Calculated properties

At the WC level, LaSi₂Ge₂ (space group P-3m1) (same cell size and shape as LaAl₂Ge₂) shows an electronic DOS in a window of about ±0.2 eV centered on the Fermi energy of 0.563 states/eV per atom.

At the PW91 level, Au₂Ba (space group P6/mmm) shows an electronic DOS in a window of about ±0.2 eV centered on the Fermi energy of 0.321 states/eV per atom, an average band velocity magnitude at E_F of 6.427 10⁵ m/s, an intraband plasma frequency ω_p (isotropic average) of 4.237 eV, an in-plane Drude plasma frequency of 4.658 eV, an intraband plasma frequency ω_p (E ∥ c) of 3.237 eV and a bulk resistivity × MFP, directional mean of 23.65 10⁻¹⁶ Ω m².

When Ag (Fm-3m) is measured, the shear modulus is 29 GPa (polycrystal, cast block, average over directions, torsion), the Young's modulus is 76 GPa (fcc), the C11 is 124 GPa (single crystal, 300 K) and the C12 is 97.3 GPa. At the rev-vdW-DF2 level, Ag (space group Fm-3m) shows an electronic DOS in a window of about ±0.2 eV centered on the Fermi energy of 0.271 states/eV per atom, an average band velocity magnitude at E_F of 14.14 10⁵ m/s, a G_VRH of 29.44 GPa, a Young's modulus (Voigt–Reuss–Hill average) of 80.24 GPa, a C11 of 118.2 GPa and a C12 of 87.16 GPa.

At the PBE level, Ga (space group Cmce) (+3.6% shear strain between [010] and [001]) shows an electronic DOS in a window of about ±0.2 eV centered on the Fermi energy of 0.225 states/eV per atom, an average band velocity magnitude at E_F of 7.430 10⁵ m/s, a strain-induced change in total energy of 2.710 meV per atom and a shearing stress (τ) of 1.187 GPa.

At the PBE level, A15 GaMo₃ shows an electronic DOS in a window of about ±0.2 eV centered on the Fermi energy of 0.440 states/eV per atom.

At the PBEsol level, L10 CuAu (biaxial ε_∥ = +1.5%, (001) plane) shows an electronic DOS in a window of about ±0.2 eV centered on the Fermi energy of 0.311 states/eV per atom, an average band velocity magnitude at E_F of 11.18 10⁵ m/s, an intraband plasma frequency ω_p (isotropic average) of 8.647 eV, an in-plane Drude plasma frequency of 8.761 eV, an intraband plasma frequency ω_p (E ∥ c) of 8.415 eV and a bulk resistivity × MFP, directional mean of 7.726 10⁻¹⁶ Ω m².

According to LDA, WTiC (space group P3m1) has an electronic DOS in a window of about ±0.2 eV centered on the Fermi energy of 0.375 states/eV per atom, an average band velocity magnitude at E_F of 2.196 10⁵ m/s, an intraband plasma frequency ω_p (isotropic average) of 1.726 eV, an in-plane Drude plasma frequency of 1.608 eV, an intraband plasma frequency ω_p (E ∥ c) of 1.941 eV and a bulk resistivity × MFP, directional mean of 43.21 10⁻¹⁶ Ω m².

According to LDA (VWN), GaCuNi (space group P3m1) (same cell size and shape as NiCuAl) has an electronic DOS in a window of about ±0.2 eV centered on the Fermi energy of 0.551 states/eV per atom and an average band velocity magnitude at E_F of 4.855 10⁵ m/s.

According to PBE, barium monosilicide (space group Cmcm) (same cell size and shape as SrSi) (remark: doubtful) has an electronic DOS in a window of about ±0.2 eV centered on the Fermi energy of 0.238 states/eV per atom.

When Ta (Im-3m) is measured, the plasma energy is 6.2 eV. According to r2SCAN, tantalum (space group Im-3m) has an electronic DOS in a window of about ±0.2 eV centered on the Fermi energy of 1.252 states/eV per atom, an average band velocity magnitude at E_F of 6.193 10⁵ m/s, an intraband plasma frequency ω_p (isotropic average) of 8.867 eV and a bulk resistivity × MFP, directional mean of 4.319 10⁻¹⁶ Ω m².

At the PBE+D3(BJ) level, β-tin (biaxial ε_∥ = -1%, (001) plane) shows an electronic DOS in a window of about ±0.2 eV centered on the Fermi energy of 0.462 states/eV per atom, an average band velocity magnitude at E_F of 12.89 10⁵ m/s, a strain-induced change in total energy of 2.178 meV per atom and an average in-plane stress (σ_xx + σ_yy)/2 (tensile > 0) of -1.303 GPa.

According to PBE, tetragonal cesium superoxide (space group I4/mmm) (biaxial ε_∥ = +2%, (110) plane) has an electronic DOS in a window of about ±0.2 eV centered on the Fermi energy of 2.235 states/eV per atom and an average band velocity magnitude at E_F of 0.853 10⁵ m/s.

At the LDA level, GaPtLi₂ (space group F-43m) (same cell size and shape as Li₂PtAl) shows an electronic DOS in a window of about ±0.2 eV centered on the Fermi energy of 0.330 states/eV per atom and an average band velocity magnitude at E_F of 8.878 10⁵ m/s.

At the PBEsol level, PdHf₂ (space group I4/mmm) shows an electronic DOS in a window of about ±0.2 eV centered on the Fermi energy of 0.601 states/eV per atom, an average band velocity magnitude at E_F of 4.790 10⁵ m/s, an intraband plasma frequency ω_p (isotropic average) of 4.746 eV, an in-plane Drude plasma frequency of 4.793 eV, an intraband plasma frequency ω_p (E ∥ c) of 4.650 eV and a bulk resistivity × MFP, directional mean of 12.12 10⁻¹⁶ Ω m².

At the PBE level, zirconium dialuminide (space group P6/mmm) (remark: doubtful) shows an electronic DOS in a window of about ±0.2 eV centered on the Fermi energy of 0.405 states/eV per atom.

Experimentally, unstrained In (I4/mmm) has a plasma energy of 10.9 eV (unrestricted Drude plus two-Lorentz fit). At the r2SCAN level, indium (space group I4/mmm) (biaxial ε_∥ = +0.5%, (110) plane) shows an electronic DOS in a window of about ±0.2 eV centered on the Fermi energy of 0.418 states/eV per atom, an average band velocity magnitude at E_F of 15.89 10⁵ m/s, an intraband plasma frequency ω_p (isotropic average) of 10.79 eV, a bulk resistivity × MFP, directional mean of 7.141 10⁻¹⁶ Ω m² and an average in-plane stress (σ_xx + σ_yy)/2 (tensile > 0) of 0.041 GPa.